{"formula": "Nb3W2Mo2", "sg": "No. 42", "case": "+1.5% (001) biaxial strain", "xc": "DFT (r2SCAN)", "average volume per atom [A^3/atom]": 16.9}
{"formula": "HfO2", "sg": "P42/nmc", "xc": "DFT (r2SCAN)", "average volume per atom [A^3/atom]": 10.9, "expt.": "HfO2 (P21/c): volume = 11.53 Å³/atom (diffraction)"}
{"formula": "InBP2", "sg": "No. 115", "case": "+1% (001) biaxial strain", "xc": "SevenNet-0 (machine-learned potential)", "average volume per atom [A^3/atom]": 17.8}
{"formula": "Ga2SeS", "sg": "No. 187", "case": "-1% (0001) biaxial strain", "xc": "PET-OMat-S+D3(BJ) (machine-learned potential)", "average volume per atom [A^3/atom]": 22.6}
{"formula": "melilite-type Sr2MgGe2O7", "case": "ε_[001] = -0.5%, uniaxial", "xc": "rigid-ion Morse (force field)", "average volume per atom [A^3/atom]": 15.7}
{"formula": "CdI2-type HfSe2", "xc": "PBE+D3(BJ)", "average volume per atom [A^3/atom]": 24.2}
{"formula": "Ga4Al2P3Sb3", "sg": "No. 25", "xc": "DFT (LDA)", "average volume per atom [A^3/atom]": 23.7}
{"formula": "AuCu3O8", "sg": "No. 38", "case": "under 4 GPa pressure", "xc": "PBE+D3(BJ)", "average volume per atom [A^3/atom]": 10.2}
{"formula": "BaSrSb4O12", "sg": "No. 10", "xc": "PBE+D3", "average volume per atom [A^3/atom]": 16.2}
{"formula": "GaSb", "sg": "No. 205", "xc": "PBE+D3(BJ)", "average volume per atom [A^3/atom]": 26.5}
{"formula": "AuCu5I6", "sg": "No. 156", "xc": "GFN1-xTB (tight binding)", "average volume per atom [A^3/atom]": 30.6}
{"formula": "Hf3Si3N8", "sg": "No. 166", "xc": "PET-OMAD-S (machine-learned potential)", "average volume per atom [A^3/atom]": 10.7}
{"formula": "spinel MgIn2O4", "sg": "No. 227", "case": "under 10 GPa pressure", "xc": "MACE-MPA-0 (machine-learned potential)", "average volume per atom [A^3/atom]": 12.3}
{"formula": "CrMoN2", "sg": "No. 9", "xc": "DFT-PBE", "remark": "doubtful", "average volume per atom [A^3/atom]": 9.2}
{"formula": "L12 NiAu3", "sg": "Pm-3m", "case": "+1.5% uniaxial strain along [110]", "xc": "MACE-MPA-0 (machine-learned potential)", "average volume per atom [A^3/atom]": 16.4}
{"formula": "BC2N", "sg": "Pmm2", "xc": "DFT-PBE", "average volume per atom [A^3/atom]": 5.9}
{"formula": "BaLaGaO4", "sg": "No. 107", "xc": "MACE-MPA-0+D3(BJ) (machine-learned potential)", "average volume per atom [A^3/atom]": 14.2, "expt.": "BaLaGaO4 (P212121): volume = 15.42 Å³/atom (diffraction)"}
{"formula": "Ti3Mo3Ge5", "sg": "Cm", "xc": "PET-OMAD-S (machine-learned potential)", "average volume per atom [A^3/atom]": 17.4}
{"formula": "GdRuNiSi2", "sg": "No. 119", "case": "ε_[001] = +2.25%, uniaxial", "xc": "DFT-PBE", "average volume per atom [A^3/atom]": 16.2}
{"formula": "Al4PAs2Sb", "sg": "No. 160", "case": "ε_[0001] = +0.5%, uniaxial", "xc": "GFN1-xTB (tight binding)", "average volume per atom [A^3/atom]": 22.5}
{"formula": "wurtzite InN", "sg": "P63mc", "case": "+1% biaxial strain in the (0001) plane", "xc": "PET-OMat-S+D3(BJ) (machine-learned potential)", "average volume per atom [A^3/atom]": 15.9, "expt.": "unstrained InN (P63mc): volume = 15.39 Å³/atom (diffraction)"}
{"formula": "rock-salt ZrN", "sg": "No. 225", "case": "+1.5% (001) biaxial strain", "xc": "MACE-MPA-0 (machine-learned potential)", "average volume per atom [A^3/atom]": 12.5, "expt.": "unstrained ZrN (Fm-3m): volume = 11.99 Å³/atom (diffraction)"}
{"formula": "GeSi6C7", "sg": "R3m", "case": "+1% uniaxial strain along [11-20]", "xc": "PET-OMAD-S (machine-learned potential)", "average volume per atom [A^3/atom]": 10.6}
{"formula": "Be3ZnO3Se", "sg": "No. 6", "case": "ε_[100] = -1.5%, uniaxial", "xc": "DFT-PBEsol", "average volume per atom [A^3/atom]": 10.8}
{"formula": "Ru2FeV", "sg": "No. 225", "xc": "DFT-PBE", "average volume per atom [A^3/atom]": 13.4}
{"formula": "In4Al2P3Sb3", "sg": "Cm", "xc": "DFT-PBEsol", "average volume per atom [A^3/atom]": 27.8}
{"formula": "chalcopyrite CuInSe2", "sg": "I-42d", "case": "+1% uniaxial strain along [001]", "xc": "PET-OMAD-S (machine-learned potential)", "average volume per atom [A^3/atom]": 24.1, "expt.": "unstrained CuInSe2 (I-42d): volume = 24.24 Å³/atom (diffraction)"}
{"formula": "ScGe2SbS5", "sg": "No. 156", "xc": "rev-vdW-DF2", "average volume per atom [A^3/atom]": 21.4}
{"formula": "InGaTe2", "sg": "No. 187", "xc": "PBE+D3", "average volume per atom [A^3/atom]": 33.6}
{"formula": "TaNbCN", "sg": "No. 123", "case": "+2.4% (100) biaxial strain", "xc": "DFT (r2SCAN)", "average volume per atom [A^3/atom]": 11.3}
{"formula": "TaNbRu2", "sg": "No. 99", "case": "+3% (110) biaxial strain", "xc": "PET-OMat-S (machine-learned potential)", "average volume per atom [A^3/atom]": 16.5}
{"formula": "GaAl3B2As6", "sg": "Cm", "case": "-0.5% biaxial strain in the (001) plane", "xc": "DFT-PBE", "average volume per atom [A^3/atom]": 20.0}